DFT results

[DFT (LDA)] W2MoSe6 in P-6m2, +1.5% biaxial strain in the (0001) plane: theoretical min. direct gap = 1.183 eV
[DFT (PBEsol)] Mg2Cu4SiGeS8 in Amm2, orthorhombic: electron band mass = 0.24 m_0
[r²SCAN+D3(BJ)] C14H10 in P21, monoclinic, at 3 gigapascals (remark: without LO-TO splitting): highest Γ-point phonon frequency = 3251 cm^-1 [lab value: C14H10 (P21) at ambient pressure: highest zone-centre phonon 3088 cm⁻¹ (295 K, Raman scattering)]
[DFT (PBEsol)] Al5In3P6As2 in R3m, rhombohedral, lattice fixed to that of In3Ga5P6As2: nearest-neighbor distance averaged over all atoms = 2.427 Å, mean Al-site bond distance (CN = 4) = 2.418 Å
[DFT (PBEsol)] Zn2BeTe2Se in Cm, monoclinic: a-axis lattice constant = 21.25 Å, lattice constant b = 4.086 Å, c = 7.058 Å, theoretical density = 5.443 g/cm^3, nearest-neighbor distance averaged over all atoms = 2.441 Å, angle between the a and c axes of the conventional cell = 109.3 °
[MS-PBEl] HfRb4Se4 in I-42m, tetragonal, lattice fixed to that of Rb4HfS4: theoretical min. direct gap = 3.023 eV
[DFT (PBEsol)] GaCuU in P-62m, hexagonal: vt (polycrystal) = 1.848 km s⁻¹, elastic Debye temperature θD = 239.7 K
[DFT (PBEsol)] L12 Pt3Ti (remark: doubtful): density of states within about 0.2 eV of the Fermi energy = 0.450 states/eV per atom, Fermi-surface average of vF = 2.456 10⁵ m/s
[DFT (r2SCAN)] WNbNaO6 in P-421m, tetragonal, +1% (001) biaxial strain: theoretical band-gap energy = 2.80 eV
[rVV10] C8H6N2O2S4 in P-1, at 1.5 GPa: volume = 11.3 Å³/atom [lab value: C8H6N2O2S4 (P-1) at ambient pressure: volume 12.81 Å³/atom (298 K, diffraction)]
[DFT (PBEsol)] FeSO4 in C2/c, on the lattice of CuSO4: net spin moment = 0.67 Bohr magnetons per atom
[hybrid DFT (HSE06)] LiRuC2O6 in R-3: B0 = 83 GPa